Simulation summary

W2Ta (Cmmm) was studied in HSE06, where its average volume per atom equals 16.4 Å3/atom.
CaGeTe2 (R-3m) (at a pressure of 4 GPa) was studied in LDA, where its average volume per atom equals 26.0 Å3/atom.
Within PBEsol, SrNiF6 (R-3m) is found to have an average volume per atom of 12.1 Å3/atom. In experiments on it, the volume is 12.02 Å³/atom (diffraction).
MnPdCuGe2 (I-4m2) was studied in SevenNet-l3i5 (machine-learned potential), where its average volume per atom equals 16.2 Å3/atom.
Within r2SCAN, TiTa2C2 (Immm) is found to have an average volume per atom of 12.7 Å3/atom.
Ti3NbC2 (R-3m) was studied in N12, where its average volume per atom equals 12.9 Å3/atom.
Within r²SCAN+SOC, ordered Sn0.25Si0.75 (P2/m) is found to have an average volume per atom of 23.4 Å3/atom.
Within HSE06, Al5NAs4 (Imm2) is found to have an average volume per atom of 19.7 Å3/atom.
Within MACE-MPA-0 (machine-learned potential), CrB-type tantalum monoboride (+1.6% equibiaxial strain in (001)) is found to have an average volume per atom of 11.6 Å3/atom. In the lab, unstrained TaB (Cmcm) shows a volume of 11.21 Å³/atom (diffraction).
ScZrCu2Ga2 (P-6m2) was studied in HSE06, where its average volume per atom equals 16.8 Å3/atom.
Within PET-OMat-S (machine-learned potential), ScRhAg2 (I4/mmm) is found to have an average volume per atom of 17.1 Å3/atom.
Within SCAN+rVV10, ZrNi2P2 (P-3m1) is found to have an average volume per atom of 14.2 Å3/atom.
Within rev-vdW-DF2, Y2NiZn (Amm2) is found to have an average volume per atom of 21.3 Å3/atom.
ordered MgSe0.4Te0.6 (I-4m2) was studied in LDA, where its average volume per atom equals 30.0 Å3/atom.
Within MACE-MPA-0 (machine-learned potential), Ti2PtNiSi2 (Pmn2_1) is found to have an average volume per atom of 14.2 Å3/atom.
Sr3Zn (P4/mmm) was studied in PBEsol, where its average volume per atom equals 39.3 Å3/atom.
Mg2Ta2O7 (Fd-3m) was studied in MS1, where its average volume per atom equals 12.1 Å3/atom.
Within WC, K2LiAlH6 (Fm-3m) (-0.8% biaxial strain in the (001) plane) is found to have an average volume per atom of 11.4 Å3/atom.
ZnTlAlSeTe3 (P1) was studied in optB88-vdW, where its average volume per atom equals 32.0 Å3/atom.
ordered BaAs0.5P3.5 (P1) was studied in TM, where its average volume per atom equals 25.1 Å3/atom.
Within PBEsol, Rb2CdZnF6 (Fm-3m) is found to have an average volume per atom of 15.4 Å3/atom.
Within SevenNet-0 (machine-learned potential), AgNiP (P-6m2) (remark: doubtful: it relaxed to a cell whose proportions differ from the given one's by over 8%) is found to have an average volume per atom of 15.2 Å3/atom.
Within r2SCAN, CaLaZnTaO6 (Cm) is found to have an average volume per atom of 12.5 Å3/atom.
Within r²SCAN+D3(BJ)-ATM, ZrS2Br2 (C2/m) (-1% equibiaxial strain in (001)) is found to have an average volume per atom of 26.3 Å3/atom.